According to r2SCAN meta-GGA, rhombohedral elemental antimony (R-3m) (under 1 GPa pressure) (remark: doubtful) has a N(E) within ~0.2 eV of EF of 0.103 states/eV per atom. According to DFT (PBEsol), CsCl-type CaPd (Pm-3m) has a N(E) within ~0.2 eV of EF of 0.400 states/eV per atom, a Hill shear modulus of 21.08 GPa, a VRH Young's modulus of 56.98 GPa, a c11 of 79.96 GPa, a c12 of 55.87 GPa and a c44 of 30.68 GPa. At the SCAN level, monoclinic NiCu2Al (P2/m) shows a N(E) within ~0.2 eV of EF of 0.431 states/eV per atom and a Fermi-surface average of vF of 5.613 10⁵ m/s. According to TPSS, fcc copper (under 6 GPa pressure) has a N(E) within ~0.2 eV of EF of 0.287 states/eV per atom and a Fermi-surface average of vF of 11.17 10⁵ m/s. At the DFT-LDA level, hcp hafnium metal shows a N(E) within ~0.2 eV of EF of 0.820 states/eV per atom and a Fermi-surface average of vF of 3.834 10⁵ m/s. At the DFT (PBEsol) level, rutile rhodium(IV) oxide shows a N(E) within ~0.2 eV of EF of 0.601 states/eV per atom, a directionally averaged bare plasma frequency of 3.748 eV, a bare in-plane plasma frequency ωp,ab of 3.921 eV, a c-axis Drude plasma frequency of 3.376 eV, a directionally averaged resistivity–mean free path product of 10.99 10⁻¹⁶ Ω m² and a ρλ figure of merit for basal-plane transport of 10.56 10⁻¹⁶ Ω m². At the PBE+D3(BJ) level, tetragonal B2AlPSb2 (I-4m2) shows a N(E) within ~0.2 eV of EF of 0.237 states/eV per atom. According to PBE+D3, Ge2SiC (P-4m2) (-1% uniaxial strain along [001]) has a N(E) within ~0.2 eV of EF of 0.044 states/eV per atom, a ΔE vs. the undeformed cell of 0.853 meV per atom and a longitudinal stress in uniaxial tension (+) or compression (−) of -1.656 GPa. According to DFT (PBE), hcp strontium has a N(E) within ~0.2 eV of EF of 1.359 states/eV per atom and a Fermi-surface average of vF of 2.692 10⁵ m/s. At the DFT-LDA level, tetragonal WRuN (P4/nmm) (constrained to the TaRuN lattice) shows a N(E) within ~0.2 eV of EF of 0.745 states/eV per atom. According to DFT (PBEsol), B19 TiPt (Pmma) (constrained to the MoPt lattice) has a N(E) within ~0.2 eV of EF of 0.981 states/eV per atom, a Fermi-surface average of vF of 3.362 10⁵ m/s, a directionally averaged bare plasma frequency of 5.073 eV and a directionally averaged resistivity–mean free path product of 8.474 10⁻¹⁶ Ω m². At the DFT (PBEsol) level, orthorhombic Zr3NbN4 (Cmmm) shows a N(E) within ~0.2 eV of EF of 0.378 states/eV per atom. According to r2SCAN meta-GGA, trigonal In3N2P (P3m1) has a N(E) within ~0.2 eV of EF of 0.099 states/eV per atom, a directionally averaged resistivity–mean free path product of 79.37 10⁻¹⁶ Ω m² and a ρλ figure of merit for basal-plane transport of 66.09 10⁻¹⁶ Ω m². According to vdW-DF2, NiAs-type nickel monosulfide has a N(E) within ~0.2 eV of EF of 0.772 states/eV per atom and a Fermi-surface average of vF of 2.904 10⁵ m/s. According to DFT (PBEsol), cubic lutetium dihydride has a N(E) within ~0.2 eV of EF of 0.191 states/eV per atom, a Fermi-surface average of vF of 7.207 10⁵ m/s, a directionally averaged bare plasma frequency of 5.137 eV and a directionally averaged resistivity–mean free path product of 13.72 10⁻¹⁶ Ω m². At the DFT (PBEsol) level, cubic Pd3Pb (Pm-3m) (remark: doubtful: the average over energy may be far from the value at the Fermi level itself, and can even change the other way) shows a N(E) within ~0.2 eV of EF of 0.329 states/eV per atom. At the DFT (PBE) level, VNbC2 (P-6m2) shows a N(E) within ~0.2 eV of EF of 0.577 states/eV per atom and a Fermi-surface average of vF of 4.444 10⁵ m/s. Experiment gives Pt (Fm-3m) a plasma energy of 6.6 eV (300 K, infrared Drude fit). At the DFT (PBEsol) level, Pt (Fm-3m) shows a N(E) within ~0.2 eV of EF of 1.784 states/eV per atom, a Fermi-surface average of vF of 4.312 10⁵ m/s, a directionally averaged bare plasma frequency of 8.923 eV and a directionally averaged resistivity–mean free path product of 3.416 10⁻¹⁶ Ω m². According to DFT-LDA, MAX-phase Ti2CGe (remark: doubtful) has a N(E) within ~0.2 eV of EF of 0.378 states/eV per atom. At the DFT-LDA level, Sc3YN (Pm-3m) shows a N(E) within ~0.2 eV of EF of 1.465 states/eV per atom. At the r2SCAN meta-GGA level, CsCl-type LuAu shows a N(E) within ~0.2 eV of EF of 0.462 states/eV per atom, a Fermi-surface average of vF of 7.753 10⁵ m/s, a directionally averaged bare plasma frequency of 6.238 eV and a directionally averaged resistivity–mean free path product of 10.91 10⁻¹⁶ Ω m². At the DFT (PBEsol) level, LiAg (P-6m2) (on the lattice of LiPt) shows a N(E) within ~0.2 eV of EF of 0.308 states/eV per atom, a Fermi-surface average of vF of 9.792 10⁵ m/s, a directionally averaged bare plasma frequency of 7.950 eV, a bare in-plane plasma frequency ωp,ab of 8.312 eV, a c-axis Drude plasma frequency of 7.169 eV and a directionally averaged resistivity–mean free path product of 8.272 10⁻¹⁶ Ω m². At the DFT (PBEsol) level, cubic AgMo3 (Pm-3m) shows a N(E) within ~0.2 eV of EF of 0.604 states/eV per atom, a Fermi-surface average of vF of 6.347 10⁵ m/s, a Hill shear modulus of 96.98 GPa, a VRH Young's modulus of 257.0 GPa, a c11 of 303.9 GPa and a c12 of 214.8 GPa. In experiments on Mo (Im-3m), the product of resistivity and mean free path is 6.2 10⁻¹⁶ Ω m² (film, 295 K, by Fuchs' model, Fuchs-Sondheimer fit of resistivity against thickness). In experiments on unstrained Mo (Im-3m), the plasma energy is 5.78 eV (from infrared Drude fit, optical). According to DFT (PBEsol), cubic molybdenum (Im-3m) (sheared by +4.5% between the [110] and [001] axes) has a N(E) within ~0.2 eV of EF of 0.610 states/eV per atom, a Fermi-surface average of vF of 8.144 10⁵ m/s, a directionally averaged bare plasma frequency of 8.874 eV, a directionally averaged resistivity–mean free path product of 5.807 10⁻¹⁶ Ω m², a ΔE vs. the undeformed cell of 10.87 meV per atom and a shear stress σs of 4.783 GPa. At the PW91 level, hexagonal LaPd2 (P6/mmm) (constrained to the LaCu2 lattice) shows a N(E) within ~0.2 eV of EF of 0.683 states/eV per atom and a Fermi-surface average of vF of 3.852 10⁵ m/s. At the DFT (PBE) level, tetragonal Ta2HfC3 (I4/mmm) (constrained to the Ta2NbC3 lattice) shows a N(E) within ~0.2 eV of EF of 0.282 states/eV per atom. At the DFT-LDA level, tetragonal LaAgSb2 (P4/nmm) (under 8 GPa pressure) shows a N(E) within ~0.2 eV of EF of 0.269 states/eV per atom. At the r2SCAN meta-GGA level, tetragonal diplatinum silicide (I4/mmm) (biaxially strained by -1.5% in the (001) plane) shows a N(E) within ~0.2 eV of EF of 0.224 states/eV per atom, a Fermi-surface average of vF of 11.75 10⁵ m/s, a directionally averaged bare plasma frequency of 7.595 eV, a bare in-plane plasma frequency ωp,ab of 6.398 eV, a c-axis Drude plasma frequency of 9.549 eV and a directionally averaged resistivity–mean free path product of 10.87 10⁻¹⁶ Ω m². According to DFT-LDA, L12 LaTl3 has a N(E) within ~0.2 eV of EF of 0.527 states/eV per atom and a Fermi-surface average of vF of 6.484 10⁵ m/s. At the DFT (PBE) level, cubic Laves phase CaPd2 shows a N(E) within ~0.2 eV of EF of 0.522 states/eV per atom. According to DFT (PBEsol), trigonal TiMoC (P3m1) has a N(E) within ~0.2 eV of EF of 0.634 states/eV per atom, a Fermi-surface average of vF of 2.057 10⁵ m/s, a directionally averaged bare plasma frequency of 2.327 eV, a bare in-plane plasma frequency ωp,ab of 2.305 eV, a c-axis Drude plasma frequency of 2.372 eV and a directionally averaged resistivity–mean free path product of 18.65 10⁻¹⁶ Ω m². At the r2SCAN meta-GGA level, L12 PdCu3 (Pm-3m) (+1.6% biaxial strain in (001), no Poisson relaxation) shows a N(E) within ~0.2 eV of EF of 0.364 states/eV per atom, a directionally averaged bare plasma frequency of 7.038 eV, a bare in-plane plasma frequency ωp,ab of 6.990 eV, a c-axis Drude plasma frequency of 7.133 eV, a directionally averaged resistivity–mean free path product of 8.260 10⁻¹⁶ Ω m² and a ρλ figure of merit for basal-plane transport of 8.262 10⁻¹⁶ Ω m².